- RuNiCaGe2 (No. 119): vdW-DF3-opt1 volume 16.8 Å³ per atom
- Ni3VSe4 (No. 215): mBEEF calculated band gap 0.00 eV
- LuH2Cl (R-3m), on the lattice of LuH2Br: rVV10 lowest optical phonon at the zone centre (negative if imaginary) 46.01 cm⁻¹
- Ag4SrPbO4 (C2): OFR2 volume 17.5 Å³ per atom
- indium bismuthide (InBi) (No. 129), +0.8% equibiaxial strain in (001): WC mean Fermi velocity 6.672 10⁵ m/s
- Mn6V3NbTa2 (No. 65), +2% equibiaxial strain in (010): mBEEF density of states within about 0.4 eV of the Fermi level 0.367 states/eV per atom
- CaPdZnGe (R3m): GGA-PBEsol resistivity times mean free path, ρλ (mean over directions) 14.04 10⁻¹⁶ Ω m², resistivity times mean free path, ρλ (in the basal plane) 12.91 10⁻¹⁶ Ω m², resistivity times mean free path, ρλ (along c) 17.04 10⁻¹⁶ Ω m², Poisson's ratio (Hill average) 0.323, longitudinal speed of sound in a polycrystal 4.158 km/s, transverse speed of sound in a polycrystal 2.128 km/s
- SnFBr (No. 129): GGA-PBEsol volume 20.9 Å³ per atom
- Cd3ZnS3Te (Pm), +0.5% biaxial strain in the (010) plane: HSE06 volume 26.4 Å³ per atom
- Cu4Si (No. 87): r²SCAN+rVV10 energy of formation -0.06 eV per atom
- Al3Ru (No. 164): r²SCAN density 5.032 g/cm³, mean distance to the nearest neighbour 2.607 Å, lattice constant a 2.871 Å, lattice constant c 8.412 Å, mean distance from the Ru site to its 12 nearest neighbours 2.702 Å
- Bi2Sr2O2S3 (No. 12): HSE06 calculated smallest direct gap 2.168 eV
- Cu3AuPt2 (No. 123): GGA-PBEsol energy of formation -0.10 eV per atom
- Sn3Se4Te2 (No. 156), pressure: 3 GPa: r²SCAN+D3(BJ) (remark: without LO-TO splitting) top optical phonon 248 cm⁻¹
- InKS2 (No. 119): PET-OMAD-S (machine-learned potential) elastic constant C44 12.11 GPa, Poisson's ratio (Hill average) 0.301, longitudinal speed of sound in a polycrystal 3.848 km/s, transverse speed of sound in a polycrystal 2.052 km/s, elastic Debye temperature 231.9 K
- Sc6Sb2PS3 (No. 12): GGA-PBEsol (remark: without LO-TO splitting) top optical phonon 320 cm⁻¹
- GaCl2Br (C2/m), at 6 GPa: PET-OMAD-S+D3(BJ) (machine-learned potential) lowest optical phonon at the zone centre (negative if imaginary) -42.48 cm⁻¹
- CdCu2GeS2Te2 (No. 42): PET-OMat-S (machine-learned potential) lowest optical phonon at the zone centre (negative if imaginary) 40.40 cm⁻¹, mean lattice thermal conductivity at 300 K 2.047 W/(m K), mean lattice thermal conductivity at 300 K with a single isotope of each element 2.066 W/(m K)
- ordered Sc0.625Ga0.375N (No. 99): SG4 (remark: doubtful: the gap is so narrow that the bands may be inverted) hole mass (harmonic mean over directions) 0.359 m_e
- ordered Ge0.5Si0.5O2 (No. 65): PET-OMAD-S+D3(BJ) (machine-learned potential) lowest optical phonon at the zone centre (negative if imaginary) 160.0 cm⁻¹, mean lattice thermal conductivity at 300 K 55.06 W/(m K), mean lattice thermal conductivity at 300 K with a single isotope of each element 57.97 W/(m K)
- Ga2InN2Sb (No. 1): TPSS density of states within about 0.4 eV of the Fermi level 0.188 states/eV per atom
- SiIn (No. 38): r²SCAN volume 21.4 Å³ per atom
- chalcopyrite silver gallium sulfide, -1.2% strain applied along the [110] axis: GGA-PBEsol lowest optical phonon at the zone centre (negative if imaginary) 34.53 cm⁻¹
- V2LuYSe8 (No. 82), +0.75% equibiaxial strain in (001): HSE06 calculated smallest direct gap 0.880 eV
- Cu4TiTe4 (I-42m), -0.75% uniaxial strain along [110]: GGA-PBEsol lowest optical phonon at the zone centre (negative if imaginary) 61.63 cm⁻¹
- CuLa2Si (No. 225): MACE-MPA-0 (machine-learned potential) lowest optical phonon at the zone centre (negative if imaginary) 48.61 cm⁻¹
- GaAl3N4 (C2/m), -1% biaxial strain in the (001) plane: HSE12 calculated smallest direct gap 5.660 eV [measured: Al0.75Ga0.25N (alloy, wurtzite, P63mc): band gap = 5.25 eV (film, 300 K, deep-UV photoluminescence)]
- InCu4Mg (No. 216): r²SCAN lattice constant a 6.984 Å, density 7.668 g/cm³, mean distance to the nearest neighbour 2.608 Å [measured: a = 7.059 Å (diffraction)]
- AlAsO4 (P2/c): LDA (remark: doubtful) hole mass (harmonic mean over directions) 1.079 m_e
- NbHfSi (No. 46): HSE06 (remark: without LO-TO splitting) top optical phonon 383 cm⁻¹
- CaSn2S3 (I4/mmm), +1% uniaxial strain along [100]: vdW-DF3-opt2 energy relative to the unstrained cell 0.508 meV/atom, uniaxial stress, positive in tension 0.740 GPa
- Ga2IrRu (No. 123): r²SCAN elastic constant C13 167.2 GPa, elastic constant C33 374.6 GPa, elastic constant C44 107.0 GPa, Drude plasma energy (mean over directions) 6.534 eV, Drude plasma energy (in the basal plane) 6.565 eV, Drude plasma energy (along c) 6.471 eV